{"compound": "monoclinic In₂GaAl₃Sb₆", "space_group": "Cm", "method": "HSE06@PBE", "theoretical smallest direct gap [eV]": 0.772}
{"compound": "Al4SbP3", "space_group": "P-43m", "system": "+2% uniaxial strain along [001], other dimensions held", "method": "GW (G₀W₀@PBE)", "theoretical smallest direct gap [eV]": 1.158}
{"compound": "orthorhombic MgZnGeO₄", "space_group": "Imma", "system": "+1% axial strain in the [100] direction", "method": "DFT (PBE)", "theoretical smallest direct gap [eV]": 1.958}
{"compound": "rhombohedral GeBi₂Te₄", "space_group": "R3m", "method": "r2SCAN meta-GGA", "theoretical smallest direct gap [eV]": 0.454, "measured": "GeBi2Te4 (R-3m): band gap = 0.2 eV"}
{"compound": "T2-MgAl₂C₂", "system": "(112̄0)-plane biaxial strain: -2.4%", "method": "HSE06 hybrid DFT", "theoretical smallest direct gap [eV]": 3.699}
{"compound": "tetragonal SrPbZr₂O₆", "space_group": "I4̄2m", "system": "(001)-plane biaxial strain: +3%, cell clamped out of plane", "method": "DFT (PBE)", "theoretical smallest direct gap [eV]": 3.261}
{"compound": "PbZrO3", "space_group": "Pm-3m", "system": "on the lattice of PbTiO3", "method": "GLLB-SC", "theoretical smallest direct gap [eV]": 4.423}
{"compound": "Mo₂SeS₃", "system": "two-dimensional crystal, biaxial in-plane strain ε = +1.6%", "method": "DFT (PBEsol)", "theoretical smallest direct gap [eV]": 1.433}